Computed values

DFT-PBEsol run on IrPtCo2Si4 in Pm, superlattice period 2 + 2 (remark: doubtful: it includes the strain energy of another functional's geometry) finished: E_f = -0.67 eV per atom
DFT-PBE run on BiScO3 in R3c finished: volume = 14.1 Å3/atom; vs measured: BiScO3 (C2): volume 13.73 Å³/atom (diffraction)
DFT (LDA) run on Ga3AlN2SbP in Cm, superlattice period 1 + 1 finished: average DOS within approximately ±0.4 eV of the Fermi level = 0.197 states/eV per atom
optB88-vdW run on In2TeSe, 2D sheet, parallel-stacked bilayer with Se in the hollow position finished: calculated Eg = 0.74 eV
optB86b-vdW run on MoS2, sheet, two layers, turned 180°, S over Mo finished: E_vac − E_CBM = 4.39 eV
optB88-vdW run on InGaO2, 2D sheet, 180°-twisted bilayer with O in the hollow position (remark: doubtful: the smearing may have much effect on the result) finished: E_vac − E_CBM = 7.37 eV
PBE+D3(BJ) run on CdMgZn2Se2S2 in P3m1, 2 + 2 superlattice (remark: doubtful: it includes the strain energy of another functional's geometry) finished: E_f = -0.85 eV per atom
revPBE run on ThCr2Si2-type BaNi2As2 finished: calculated Eg = 0.00 eV; vs measured: band gap 0 eV (metallic, no gap)
DFT-r2SCAN run on HfTiMo2CN3 in P3m1, superlattice period 2 + 2 (remark: doubtful) finished: average DOS within approximately ±0.4 eV of the Fermi level = 0.620 states/eV per atom
PET-MAD-S 1.6 (machine-learned potential) run on HfPdCdZn in Pmmm finished: Debye temperature (elastic) = 237.1 K
HSE06@PBE run on ferroelectric LiNbO3 in R3c finished: calculated Eg = 5.48 eV; vs measured: band gap 4.2 eV (trigonal, single crystal)
DFT-r2SCAN run on ZrMoGe2Si2 in Amm2 finished: mass density = 6.846 g/cm3, mean nearest-neighbor separation = 2.735 Å, unit cell dimension a = 4.726 Å, unit-cell parameter b = 4.755 Å, unit-cell parameter c = 8.388 Å, average distance between Mo and its 10 nearest neighbours = 2.760 Å
DFT-PBE run on TaNbCN in Pmma, superlattice period 1 + 1 finished: volume = 11.0 Å3/atom
PET-OMat-S (machine-learned potential) run on NbCr2RuC2 in P4mm finished: elastic stiffness constant C44 = 92.67 GPa, highest Γ-point phonon frequency of the simulation cell = 764.9 cm⁻¹
DFT-PBE run on Mo4NiPtAg2 in Pmm2, superlattice period 2 + 2 finished: calculated Eg = 0.00 eV
MACE-MPA-0 (machine-learned potential) run on VCrMo2N4 in P-3m1, superlattice period 1 + 1 finished: incompressibility = 384 GPa
DFT-HSE06 run on Ga2TeSe, 2D sheet, parallel-stacked bilayer, Te on top of Ga (remark: doubtful) finished: valence band maximum below the vacuum level = 5.93 eV
DFT (LDA) run on ZnGeAsP in I212121, superlattice period 1 + 1 finished: volume = 20.9 Å3/atom
SevenNet-l3i5+D3(BJ) (machine-learned potential) run on InGaTe2, 2D sheet finished: E_f = -0.20 eV per atom
HSE03 run on GeBiSbS4, sheet, two layers, turned 180°, S over a deeper S (remark: doubtful: the step to a band edge, which was taken from another method's bands, may not hold here) finished: WF = 6.52 eV
mBJ run on Li3PSe2S2 in P-42m, 2 + 2 superlattice finished: calculated Eg = 2.66 eV
WC run on Pt2GeSi in Pmn21 finished: average DOS within approximately ±0.4 eV of the Fermi level = 0.266 states/eV per atom
PBE+D3(BJ) run on BiAsSe2Te, 2D sheet, bilayer, 180° twist, Te on top of Bi finished: unit cell dimension a = 4.022 Å, mean nearest-neighbor separation = 2.834 Å, thickness d from the bottommost to the topmost atom = 16.52 Å, center-to-center interlayer distance = 9.674 Å
SevenNet-0 (machine-learned potential) run on Cd2ZnSeSTe in Pmm2, superlattice period 1 + 1 finished: arithmetic mean of the Voigt and Reuss shear moduli = 13.80 GPa, modulus of elasticity (Hill average) = 37.50 GPa, Poisson's ratio from the Hill-averaged bulk and shear moduli = 0.359, aggregate compressional wave velocity VP = 3.493 km s⁻¹, polycrystalline transverse sound velocity = 1.637 km s⁻¹, Debye temperature (elastic) = 179.8 K